DFT results

Formula  Symmetry  System  Method  Volume per atom [Å^3/atom]  experiment
cubic zirconium carbide  -  6 GPa  DFT-PBEsol  12.4  ZrC (Fm-3m) at ambient pressure: volume = 12.98 Å³/atom (298 K, diffraction)
NbTiCN  #156  -  DFT-PBEsol  10.5  -
cadmium selenite  #167  -  DFT-PBEsol  14.3  CdSeO3 (Pnma): volume = 13.43 Å³/atom (298 K, diffraction)
Sc<sub>2</sub>NiPd  #225  -  DFT-PBEsol  16.4  -
diamond-cubic germanium  #227  1.5 GPa  DFT-PBE  23.4  Ge (Fd-3m) at ambient pressure: volume = 22.63 Å³/atom (diffraction)
tin antimonide  #107  -  DFT (r2SCAN)  30.4  SnSb (Fm-3m): volume = 28.79 Å³/atom (diffraction)
Nb2SC MAX phase  P63/mmc  -  DFT (r2SCAN)  13.8  -
fcc lanthanum  #225  -  DFT (r2SCAN)  36.7  volume = 37.13 Å³/atom (diffraction)
ZrTaC<sub>2</sub>  #123  1/1 SL  MACE-MPA-0 (machine-learned potential)  12.1  -
LiYSe<sub>2</sub>  #166  -  r2SCAN+rVV10  22.8  -
Ga<sub>3</sub>Ni<sub>2</sub>  #164  -  DFT-PBE  14.1  volume = 13.89 Å³/atom (diffraction)
AgInTe2  I-42d  -  vdW-DF-C09  33.9  volume = 33.02 Å³/atom (diffraction)
Al2NP  R-3m  -  PET-OMAD-S (machine-learned potential)  11.8  -
gamma-CuI  F-43m  -  DFT-PBEsol  26.1  volume = 29.08 Å³/atom (diffraction)
fluorite-type PtGa2  Fm-3m  -2% biaxial strain in the (110) plane  DFT-PBEsol  17.0  unstrained PtGa2 (Fm-3m): volume = 17.21 Å³/atom (diffraction)
HfMoN<sub>2</sub>  #187  -  WC  10.7  -
LiHF2  R-3m  -  PET-OMAD-S (machine-learned potential)  8.5  -
tetragonal lanthanum dicarbide  -  -  DFT (r2SCAN)  17.1  volume = 16.95 Å³/atom (diffraction)
InAlPSb  P3m1  -  PET-OMAD-S (machine-learned potential)  27.1  -
ordered Ga<sub>0.5</sub>Al<sub>0.5</sub>P  #156  -  PET-OMat-S+D3(BJ) (machine-learned potential)  20.2  -
β1-Cu3Al  Fm-3m  at 5 GPa  PET-MAD-S 1.6 (machine-learned potential)  11.6  -
AlBN<sub>2</sub>  #160  -  optB88-vdW  8.3  -
NbTiN2  R3m  -  DFT (r2SCAN)  12.7  -
antifluorite sodium sulfide  -  3 GPa  DFT-PBEsol  21.1  Na2S (Fm-3m) at ambient pressure: volume = 23.39 Å³/atom (diffraction)
sodium yttrium sulfide  #166  0.5 GPa  DFT (LDA)  21.0  NaYS2 (R-3m) at ambient pressure: volume = 22.49 Å³/atom (302 K, diffraction)
ZrSiC<sub>2</sub>  #160  uniaxially strained by +1.5% along [0001]  SevenNet-l3i5 (machine-learned potential)  14.0  -
Ti2AlN  P63/mmc  at 15 GPa  DFT-PBE  12.2  -
L12 trinickel silicide  -  1.5 GPa  DFT (r2SCAN)  10.3  -
zinc-blende Si<sub>0.5</sub>Ge<sub>0.5</sub>  -  -1.5% equibiaxial strain in (001)  DFT-PBE  21.7  -
NbMo<sub>2</sub>  #164  -  PET-MAD-S 1.6 (machine-learned potential)  16.5  -
ordered Ge<sub>0.25</sub>Si<sub>0.75</sub>  #156  -  DFT (LDA)  20.0  -
tetragonal rutile tin dioxide  -  -  PBE+D3  12.7  volume = 11.97 Å³/atom (diffraction)